First-principles data

Co5Ge (P4/mmm), (113) surface by r2SCAN -> surface energy 1.8 J/m²
(0001) Mg₂Ti₃N₂ surface (No. 166) by r2SCAN -> adsorption energy of whole H2O in r2SCAN -0.40 eV
(010) Fe₁₄Ni₅Ge₁₀ surface (No. 38), slab: large by r2SCAN -> adsorption energy of H by r2SCAN -0.60 eV, adsorption energy of S by r2SCAN -1.70 eV, adsorption energy of H less that of S by r2SCAN 1.11 eV
Be₇P₃ON₉ (No. 26) by r²SCAN+rVV10 -> calculated band gap 5.8 eV
ThPd8 (I4/mmm) by r2SCAN -> volume 16 Å³ per atom
CsCu₂NbSe₂S₂ (No. 40) by r²SCAN+rVV10 -> density 4.64 g/cm³, energy above competing phases -1 meV/atom, cohesive energy 4.37 eV/atom
Y₂O₃ (No. 60) by r2SCAN -> volume 14 Å³ per atom [lab value: Y2O3 (Ia-3): volume = 14.90 Å³/atom (295 K, diffraction)]
Hf2(CN2)N2 (Immm), (011) surface by r2SCAN -> surface energy 0.9 J/m²
MoS2 (C2/m) by r²SCAN+D4 -> net moment 0.0 μB per atom
LaZrAs₂ (No. 166) by r2SCAN -> mean surface energy of the equilibrium shape 0.71 J/m², share of the equilibrium shape on its main form of face 100 %, flatness of the equilibrium shape 1, elongation of the equilibrium shape 1.02, sphericity of the equilibrium shape 0.81, formation energy of a 5 nm particle -1.394 eV per atom
In₂GaAlAs₄ (No. 160) by r²SCAN+rVV10 -> energy above competing phases 29 meV/atom
Ni₇Ga₁₆CrS₃₂ (No. 12) by r²SCAN+rVV10 -> shear modulus 25 GPa, Young's modulus 64 GPa
Y₃NiAlO₇ (No. 173) by r²SCAN+U -> calculated band gap 3.6 eV
half-Heusler ScAuPb by r²SCANh -> calculated band gap 0.4 eV
Hf₅Os₆Ga₂ (No. 139), dilute-limit Cu incorporation by r2SCAN -> heat of solution of Cu 0.95 eV, heat of solution of Cu at saturation 0.95 eV, change of volume by one atom of Cu -2.0 Å³, excess of the heat at saturation over that from the element 0.00 eV
NaAu(SO₄)₂ (No. 14) by r2SCAN -> shear modulus 14 GPa, Young's modulus 36 GPa